Simulation summary

Compound  Symmetry  System  Method  Average volume per atom [Å^3/atom]  expt.
FeSi-type OsSi  P213  -  MACE-MPA-0 (machine-learned potential)  13.5  volume 13.22 Å³/atom (diffraction)
rhombohedral Y3InN4  #166  uniaxial strain ε = -2.4% along [0001]  SevenNet-l3i5 (machine-learned potential)  14.2  -
hexagonal Ge3Si3N8  #174  uniaxial strain ε = +0.5% along [0001]  GGA-PBEsol  11.4  -
tetragonal Ga2AlAs3  #119  -  GFN1-xTB (tight binding)  23.2  -
rhombohedral ScBiO3  #161  -  MACE-MPA-0+D3(BJ) (machine-learned potential)  13.8  ScBiO3 (C2): volume 13.73 Å³/atom (diffraction)
cubic perovskite SrSnO3  -  -  r²SCAN  13.4  SrSnO3 (Pnma): volume 13.07 Å³/atom (diffraction)
Cu5F3Cl2  R-3m  at 3 GPa  LDA  11.6  -
orthorhombic In2GaAs3  #44  -  MACE-MPA-0 (machine-learned potential)  27.7  -
orthorhombic TiHf2NbO8  #35  -  LDA  11.5  -
orthorhombic YSc2In2N5  #63  -  SevenNet-l3i5 (machine-learned potential)  12.9  -
tetragonal NaLiSc2Se4  #123  -  AM05  20.5  -
Fe2CoAu  P4/mmm  -  EAM (force field)  12.5  -
tetragonal Mn6CdGaC2  #123  -  GGA-PBE  11.8  -
trigonal MnNi2O3  #164  -  GGA-PBE  9.8  -
ReO3-type WO3  -  uniaxial strain ε = -1.5% along [111]  GGA-PBE  13.9  unstrained WO3 (P21/c): volume 13.22 Å³/atom (diffraction)
trigonal MgZnO2  #156  ordered, space group P3m1, 38% unlike pairs  rigid-ion Morse (force field)  11.8  -